DFT-PBE predicts that cristobalite-type BPO4 (I-4) (+1% uniaxial strain along [100]) has an effective mass of electrons of 0.58 mₑ. DFT-r2SCAN predicts that ordered W₀.₇₅Mo₀.₂₅Si₂ (Cmmm, #65) (+1% (100) biaxial strain, out-of-plane dimension fixed) has a mean nearest-neighbor separation of 2.603 Å, a shortest W–X distance (X in the first shell) of 2.615 Å and a distance from tungsten to the furthest atom in its first coordination sphere of 2.645 Å. DFT (LDA) gives SnRuPb₂O₆ (P4/mmm, #123) an average DOS within approximately ±0.2 eV of the Fermi level of 0.417 states/eV per atom, an electron spin polarization in an energy window around EF of 10.85 % and a maximum site-projected spin moment of 0.697 μ_B. DFT-PBE predicts that NiPtHf₂Ge₂ (P4̄m2, #115) (remark: without LO-TO splitting) has an ω_max(Γ) of 231 cm-1. GW (G0W0 from PBE) gives hexagonal La₂O₂S (P3̄m1, #164) a calculated minimum direct energy gap of 4.832 eV. PET-MAD-S 1.6 (machine-learned potential) predicts that Ba2SrPbO (P4/mmm) (+3.6% biaxial strain in the (001) plane) has a strain energy per atom of 18.07 meV per atom and an average in-plane stress (tensile positive) of 2.392 GPa. DFT (LDA) gives Al₈Cu₄Lu (I4/mmm, #139) ((001)-plane biaxial strain: +0.5%) a calculated energy band gap of 0.00 eV. DFT-PBEsol predicts that Ru₅Nb₂Ti₃ (P2/m, #10) has an average volume per atom of 14.6 Å^3/atom. rSCAN gives Al₂Pt (Fm3̄m, #225) (cell parameters taken from PtIn₂) an average DOS within approximately ±0.2 eV of the Fermi level of 0.436 states/eV per atom and a Fermi velocity averaged over the Fermi surface of 9.735 10⁵ m/s. B3LYP gives Li3VO4 (Pnma) (-3% uniaxial strain along [001]) a calculated minimum direct energy gap of 5.787 eV. As measured, unstrained Li3VO4 (Pmn21) has an optical gap of 3.87 eV (single crystal, UV-visible transmission edge). DFT-r2SCAN predicts that CuBaO₂ (Cmmm, #65) has an average DOS within approximately ±0.2 eV of the Fermi level of 0.351 states/eV per atom and an E − E(Cmcm) of 97.18 meV per atom. DFT-r2SCAN gives GaAlNSb (Pmm2) an average DOS within approximately ±0.2 eV of the Fermi level of 0.294 states/eV per atom and a Fermi velocity averaged over the Fermi surface of 8.008 10⁵ m/s. r2SCAN+rVV10 predicts that Ge2ScGaTe5 (P3m1) has a calculated energy band gap of 0.00 eV. DFT-PBE predicts that theta-Al2O3 (C2/m) (+1.5% uniaxial strain along [010]) has a strain energy per atom of 2.184 meV per atom and a stress along the uniaxial loading direction (positive for tension) of 4.811 GPa. DFT-HSE06 predicts that a sheet of YI₃ (cell parameters taken from BiI₃) has an E_vac − E_VBM of 7.40 eV. DFT-r2SCAN gives NbTaC (P3̄m1, #164) a ΔHf of -0.67 eV per atom. PBE+D3(BJ) gives ordered GaSe₀.₅S₀.₅ (P6₃mc, #186) ((0001)-plane biaxial strain: -1.5%) an effective mass of electrons of 0.46 mₑ. DFT-r2SCAN predicts that cubic perovskite PbBaO₃ (remark: doubtful: it includes the strain energy of another functional's geometry) has a ΔHf of -1.94 eV per atom. DFT-PBEsol predicts that Ge3C (P-6m2) has an average DOS within approximately ±0.2 eV of the Fermi level of 0.241 states/eV per atom. DFT-PBE predicts that cassiterite (SnO₂) (uniaxial [100] strain of +1.5%, laterally clamped) (remark: without LO-TO splitting) has an ω_max(Γ) of 668 cm-1. In experiments on unstrained SnO2 (rutile, P42/mnm), the highest zone-centre phonon is 779.2 cm⁻¹ (powder, Raman). PW91 predicts that NbTaTiC₃ (I4mm, #107) has a calculated energy band gap of 0.00 eV. DFT-PBEsol predicts that Ge3Si3N8 (Pm) has a harmonic average of the effective mass of holes over crystal directions of 1.205 mₑ. DFT (LDA) predicts that VTa₂C₃ (Immm, #71) ((100)-plane biaxial strain: +0.75%) has a distance from tantalum to the furthest atom in its first coordination sphere of 2.205 Å and a strain perpendicular to the (100) plane of -0.469 %. DFT (LDA) predicts that ThCr2Si2-type Rh₂BaAs₂ (I4/mmm, #139) (ε_[100] = +2%, uniaxial) has an average DOS within approximately ±0.2 eV of the Fermi level of 0.739 states/eV per atom. DFT (LDA) predicts that Al2Te3 (R3) has an effective mass of electrons of 0.29 mₑ. DFT-PBEsol gives CuCoFe₂ (Cmmm, #65) a net magnetic moment μ of 1.65 Bohr magnetons per atom. DFT-PBE predicts that In3AlP3As (Amm2) (at 3 GPa) has a distance from aluminum to the furthest atom in its first coordination sphere of 2.676 Å and a volumetric strain of -3.692 %. DFT-r2SCAN gives Cu3Au-type Rh₃Hf ((001)-plane biaxial strain: -3.6%) a calculated energy band gap of 0.00 eV. In experiments on unstrained Rh3Hf (Cu3Au type, Pm-3m), the band gap is 0 eV (a metal, no gap). DFT-r2SCAN gives Co₄B₃ (C2/c, #15) a net magnetic moment μ of 0.50 Bohr magnetons per atom. DFT-PBEsol gives Al₆Nb₃Hf₃C₁₀ (P3̄m1, #164) a mass per unit volume of 7.235 g/cc, a mean nearest-neighbor separation of 2.102 Å, a lattice parameter a of 3.287 Å, a c-axis length of 26.89 Å and a mean bond length between the Nb site and its 6 nearest neighbours of 2.294 Å. DFT-PBEsol gives Ru₂LaKO₆ (P4/mmm, #123) (remark: doubtful) a net magnetic moment μ of 0.06 Bohr magnetons per atom. rev-vdW-DF2 gives ScYN₂ (P4/mmm, #123) a ΔHf of -2.01 eV per atom.